First-principles data

At the MACE-MPA-0 (machine-learned potential) level, ordered Ta0.75Nb0.25Al (space group Pm) shows a formation energy of -0.22 eV per atom.

According to HSE, ordered Si2.5Ge0.5C2 (space group Cm) has a calculated band gap of 0.00 eV.

At the MACE-MPA-0 (machine-learned potential) level, Sr3LaO4 (space group C2/m) shows a formation energy of -2.89 eV per atom.

At the r²SCAN level, Hg1 I3 Li1 (space group C2/m) shows an electron effective mass of 0.33 electron masses.

At the HSE level, LuRhF6 (space group R-3) (remark: doubtful: it relaxed to a cell whose proportions differ from the given one's by over 8%) shows an elastic constant C13 of 11.95 GPa, an elastic constant C33 of 56.29 GPa, an elastic constant C44 of 32.76 GPa, a Poisson's ratio (Hill average) of -0.036, a longitudinal speed of sound in a polycrystal of 2.916 km/s and a transverse speed of sound in a polycrystal of 2.098 km/s.

According to SevenNet-l3i5 (machine-learned potential), As1 Bi2 Se2 (space group C2/m) has a formation energy of -0.23 eV per atom.

According to HSE, Nb4 Ni1 Pd3 Ta4 (space group I4mm) has a volume of 16.5 Å³ per atom.

According to MACE-MPA-0 (machine-learned potential), CaTi2O4 (space group Cmcm) has a formation energy of -3.11 eV per atom.

At the SevenNet-0 (machine-learned potential) level, Na1 O1 (space group P6_3/mmc) (at 4.5 GPa) shows a volume of 11.9 Å³ per atom. As measured, Na1 O1 (P-62m) at ambient pressure has a volume of 12.48 Å³/atom (diffraction).

At the r2SCAN+rVV10 level, Au1 I4 Tl1 (space group C2/m) shows a volume of 39.2 Å³ per atom.

According to GGA-PBEsol, Ca1 Cu2 S2 Se2 Si1 (space group Fmm2) (remark: doubtful: it relaxed to a cell whose proportions differ from the given one's by over 8%) has a calculated smallest direct gap of 1.526 eV.

At the rev-vdW-DF2 level, Hf1 Ir6 Pt3 Zr2 (space group C2/m) (remark: doubtful: it includes the strain energy of another functional's geometry) shows an energy of mixing from ZrIr2Pt and HfIr2Pt in the P4/mmm structure of 0.392 meV/atom.

According to MACE-MPA-0 (machine-learned potential), Bi2 Ca8 N2 Se1 Te1 (space group Amm2) has a lowest optical phonon at the zone centre (negative if imaginary) of 58.35 cm⁻¹.

According to SevenNet-0 (machine-learned potential), Cu3 Mo1 (space group Pmmn) has a volume of 12.7 Å³ per atom.

At the PET-MAD-S 1.6 (machine-learned potential) level, B1 C1 Ga2 Ti6 (space group Fm-3m) shows a formation energy of -0.60 eV per atom.

At the GGA-PBEsol level, Al1 Au1 Li1 Sc1 (space group F-43m) shows a hole mass (harmonic mean over directions) of 0.423 m_e, a shear modulus (Hill average) of 62.84 GPa, a Young's modulus (Hill average) of 155.7 GPa, an elastic constant C11 of 147.7 GPa and an elastic constant C12 of 75.24 GPa.

At the MACE-MPA-0 (machine-learned potential) level, Cl6 Cs1 In1 K1 Sc1 (space group R3) shows a formation energy of -1.96 eV per atom.

At the PET-OMat-S (machine-learned potential) level, Au2 K2 S1 Se3 (space group Amm2) shows a lowest optical phonon at the zone centre (negative if imaginary) of 11.72 cm⁻¹.

According to HSE, Mg2 Pt1 Si1 (space group P6_3/mmc) (on the lattice of Mg2PtAl) has a calculated band gap of 0.00 eV.

At the HSE level, Ca4 N6 Nb1 Ta1 (space group C2) shows a calculated smallest direct gap of 2.421 eV and a hole mass (harmonic mean over directions) of 1.008 m_e.

At the HSE06+D3(BJ) level, Ga1 S1 Se1 Tl1 (space group P6_3mc) shows a volume of 24.4 Å³ per atom.

According to vdW-DF3-opt2, Hf1 S6 Sn2 (space group R-3) has a hole mass (harmonic mean over directions) of 0.516 m_e.

According to HSE, Ba2 Br6 K1 Na1 (space group R3) has a density of 3.363 g/cm³, a mean distance to the nearest neighbour of 3.108 Å, a lattice constant a of 8.079 Å, a lattice constant c of 21.39 Å and a mean distance from the Ba site to its 6 nearest neighbours of 3.232 Å.

According to DFT-LDA, Ca4 S6 Sc1 Y1 (space group C2/m) has a density of states within about 0.4 eV of the Fermi level of 0.343 states/eV per atom.